DFT results

- GeS<sub>2</sub> [P4<sub>2</sub>/nmc, tetragonal]: rVV10 lattice parameter a 3.540 Å, cell length c 10.88 Å, mass density 3.331 g/cm^3, nearest-neighbor distance averaged over all atoms 2.279 Å [expt.: a = 3.469, c = 10.975 Å (powder, Rietveld refinement); GeS2 (orthorhombic, Fdd2): density 2.94 g/cm³ (287 K)]
- Cd<sub>2</sub>Hg<sub>2</sub>S<sub>3</sub>Se [Pm, monoclinic]: HSE06 lattice parameter a 5.975 Å, b lattice parameter 4.226 Å, cell length c 8.442 Å, mass density 6.240 g/cm^3, nearest-neighbor distance averaged over all atoms 2.572 Å, conventional unit cell angle β 90.02 degrees
- VRe [P2<sub>1</sub>/m, monoclinic]: r2SCAN lattice parameter a 2.653 Å, b lattice parameter 4.284 Å, cell length c 4.984 Å, mass density 14.15 g/cm^3, nearest-neighbor distance averaged over all atoms 2.562 Å, conventional unit cell angle β 100.7 degrees
- Fe<sub>4</sub>IrAl<sub>5</sub> [P4/mmm, tetragonal]: PBEsol lattice parameter a 2.883 Å, cell length c 14.31 Å, mass density 7.683 g/cm^3, nearest-neighbor distance averaged over all atoms 2.479 Å